According to rev-vdW-DF2, Au₂SbBi (space group P4/mmm) (remark: without LO-TO splitting) has a highest-frequency Γ mode without LO–TO splitting of 152 cm-1.
At the CHGNet 0.3.0 (machine-learned potential) level, ordered Hf₀.₅Zr₀.₅O₂ (space group P4̄m2) (pressure: 4 GPa) (remark: without LO-TO splitting) shows a highest-frequency Γ mode without LO–TO splitting of 632 cm-1.
At the PET-MAD-S 1.6 (machine-learned potential) level, CdSiSb₂ (space group P3m1) (remark: without LO-TO splitting) shows a highest-frequency Γ mode without LO–TO splitting of 351 cm-1.
At the PBEsol level, AlBN₂ (space group P3m1) (-4.5% equibiaxial strain in (0001), other strain components zero) (remark: without LO-TO splitting) shows a highest-frequency Γ mode without LO–TO splitting of 1074 cm-1.
At the PBE level, 3R-copper(I) aluminate (ε_biax = -1.2% in the (0001) plane) (remark: without LO-TO splitting) shows a highest-frequency Γ mode without LO–TO splitting of 738 cm-1. In the lab, unstrained CuAlO2 (delafossite, R-3m) shows a highest zone-centre phonon of 767 cm⁻¹ (powder, Raman spectroscopy).
According to PBE, ordered Cd₀.₅Zn₀.₅Te (space group P3m1) (remark: without LO-TO splitting) has a highest-frequency Γ mode without LO–TO splitting of 165 cm-1.
According to rigid-ion Morse (force field), Al2O3 (space group R3m) (+1.5% biaxial strain in the (0001) plane, other dimensions held) (remark: without LO-TO splitting) has a highest-frequency Γ mode without LO–TO splitting of 865 cm-1. Experiment gives unstrained Al2O3 (corundum, R-3c) a highest zone-centre phonon of 751 cm⁻¹ (ceramic, Raman backscattering).
At the PET-OMat-S (machine-learned potential) level, cubic SrTiO3 (space group Pm-3m) (-0.5% uniaxial strain along [001]) (remark: without LO-TO splitting) shows a highest-frequency Γ mode without LO–TO splitting of 517 cm-1. Measurements on unstrained SrTiO3 (cubic perovskite, Pm-3m) find a highest zone-centre phonon of 544 cm⁻¹ (single crystal, 300 K, infrared ellipsometry).
At the rVV10 level, γ-gallium(II) selenide (ε_biax = +0.75% in the (0001) plane) (remark: without LO-TO splitting) shows a highest-frequency Γ mode without LO–TO splitting of 284 cm-1. In experiments on unstrained GaSe (γ, R3m), the highest zone-centre phonon is 307.4 cm⁻¹ (single crystal, 298 K, A1 mode, Raman scattering).
At the GFN1-xTB (tight binding) level, hcp ruthenium metal (space group P6₃/mmc) (ε_biax = -1% in the (0001) plane) (remark: without LO-TO splitting) shows a highest-frequency Γ mode without LO–TO splitting of 198 cm-1.
According to PET-OMat-S (machine-learned potential), an atomically thin sheet of GeSc₂Se₂Te₂ (remark: without LO-TO splitting) has a highest-frequency Γ mode without LO–TO splitting of 267 cm-1.
According to PBEsol, TaWSi₄ (space group Cmmm) (-2.25% [001] uniaxial strain) (remark: without LO-TO splitting) has a highest-frequency Γ mode without LO–TO splitting of 415 cm-1.
According to LDA, ordered CsCl₀.₅Br₀.₅ (space group P4/mmm) (+3.6% equibiaxial strain in (001), other strain components zero) (remark: without LO-TO splitting) has a highest-frequency Γ mode without LO–TO splitting of 122 cm-1.
At the CHGNet 0.3.0 (machine-learned potential) level, Fe₃AsO₇ (space group R3m) (remark: without LO-TO splitting) shows a highest-frequency Γ mode without LO–TO splitting of 804 cm-1.
At the rigid-ion Morse (force field) level, cubic ZrO2 (space group Fm-3m) (at 8 GPa) (remark: without LO-TO splitting) shows a highest-frequency Γ mode without LO–TO splitting of 742 cm-1. Experiment gives ZrO2 (monoclinic, P21/c) at ambient pressure a highest zone-centre phonon of 757 cm⁻¹ (highest Raman-active mode, Raman spectroscopy).
At the r2SCAN level, Mg₂ZnSSe₂ (space group I4̄m2) (remark: without LO-TO splitting) shows a highest-frequency Γ mode without LO–TO splitting of 342 cm-1.
According to PBE, LaNbC2 (space group P4/mmm) (on the lattice of ScNbC2) (remark: without LO-TO splitting) has a highest-frequency Γ mode without LO–TO splitting of 725 cm-1.
According to PBEsol, ordered Ta₀.₅Nb₀.₅ (space group Cmmm) (remark: without LO-TO splitting) has a highest-frequency Γ mode without LO–TO splitting of 172 cm-1.
At the PET-OMat-S (machine-learned potential) level, Mn2Fe3Pt3 (space group Pmm2) (remark: without LO-TO splitting) shows a highest-frequency Γ mode without LO–TO splitting of 298 cm-1.
At the PBE level, LiCdPO₄ (space group I4̄) (ε_biax = +1.6% in the (110) plane) (remark: without LO-TO splitting) shows a highest-frequency Γ mode without LO–TO splitting of 959 cm-1.
According to MACE-MPA-0 (machine-learned potential), NaCu₇O₄ (space group C2/m) (remark: without LO-TO splitting) has a highest-frequency Γ mode without LO–TO splitting of 647 cm-1.
At the PBE level, vacancy-ordered double perovskite Cs2SnCl6 (space group Fm-3m) (remark: without LO-TO splitting) shows a highest-frequency Γ mode without LO–TO splitting of 280 cm-1. In the lab, it shows a highest zone-centre phonon of 308 cm⁻¹ (vacancy-ordered double perovskite, powder, Raman spectroscopy).
According to PBE, 4H-SiC (space group P63mc) (+1.2% biaxial strain in the (0001) plane) (remark: without LO-TO splitting) has a highest-frequency Γ mode without LO–TO splitting of 883 cm-1. When unstrained SiC (3-layer polytype, F-43m) is measured, the highest zone-centre phonon is 795 cm⁻¹ (Raman).
According to PET-OMat-S+D3(BJ) (machine-learned potential), ordered In₀.₂₅Ga₀.₇₅Te₀.₂₅Se₀.₇₅ (space group P3m1) (+1% [112̄0] uniaxial strain) (remark: without LO-TO splitting) has a highest-frequency Γ mode without LO–TO splitting of 285 cm-1.